Computed values

barium strontium nickel oxide BaSrNiO₃ [Imm2, #44] | DFT (PBEsol) (remark: doubtful) | DOS within ~0.2 eV of EF: 0.379 states/eV per atom | spin polarization around the Fermi energy: -27.53 %
zinc indium scandium oxide Zn₄InScO₇ [P6₃/mmc, #194], using the Zn₄InGaO₇ cell parameters | DFT (PBE) | average nearest-neighbor distance ⟨dNN⟩: 1.986 Å | average distance from the Sc site to its 5 nearest neighbors: 2.005 Å
Li3Zn [Fm-3m], on the lattice of Li3Au | DFT (PBEsol) | compression modulus: 31 GPa
barium zirconium tin oxide Ba₂ZrSnO₆ [P4/mmm, #123], -2.4% (001) biaxial strain | MACE-MPA-0 (machine-learned potential) | total energy per atom referenced to zero strain: 17.02 meV/atom | mean in-plane stress (negative in compression): -7.955 GPa
CoBi2O6 [P42/mnm], on the lattice of CoSb2O6 | rSCAN | DOS within ~0.4 eV of EF: 0.204 states/eV per atom
SiGe [I4̄m2, #119], -2.4% (001) biaxial strain, out-of-plane dimension fixed | PET-OMAD-S (machine-learned potential) (remark: without LO-TO splitting) | maximum zone-center phonon frequency (no LO-TO splitting): 495 cm^-1 [experiment: Si0.5Ge0.5 (diamond-type random alloy, Fd-3m): highest zone-centre phonon = 490 cm⁻¹ (film, 300 K, Raman scattering)]
lutetium indium gallium oxide LuInGa₂O₆ [P3̄m1, #164], -3% (0001) biaxial strain | PET-OMat-S (machine-learned potential) (remark: without LO-TO splitting) | maximum zone-center phonon frequency (no LO-TO splitting): 653 cm^-1
tin titanium sulfide SnTiS₄ [P3m1, #156], using the SnGeS₄ cell parameters | HSE06 hybrid DFT | theoretical minimum direct band gap: 1.394 eV
silver sodium fluoride AgNaF₂ [R3̄m, #166] | PBE+D3 | elastic stiffness constant C11: 52.55 GPa | elastic stiffness constant C12: 36.49 GPa | elastic stiffness constant C13: 42.77 GPa | elastic stiffness constant C33: 85.14 GPa | elastic stiffness constant C44: -7.63 GPa
magnesium vanadium fluoride MgVF₅ [C2/c, #15] | PBE+U | magnetic moment: 0.3 μB per atom
tantalum niobium phosphide TaNbP₂ [P6̄, #174] | PET-OMat-S (machine-learned potential) | V/N: 18 Å3/atom
Fe₉Pt₂Pd intermetallic [P4/mmm, #123], +3% (100) biaxial strain | DFT (PBE) | magnetic moment: 2.2 μB per atom
titanium iron oxide TiFe₃O₆ [R3, #146], -1% (0001) biaxial strain | DFT (PBE) | V/N: 10 Å3/atom
Pt2CdZn [P4/mmm] | DFT-LDA (remark: doubtful: it includes the strain energy of another functional's geometry) | E_f: -0.5 eV/atom
WMoZn12 [R-3m], -1.5% biaxial strain in the (0001) plane | DFT (PBE) | V/N: 16 Å3/atom
Mo2SeTe3 [P3m1], -0.75% biaxial strain in the (0001) plane | SCAN | theoretical minimum direct band gap: 0.937 eV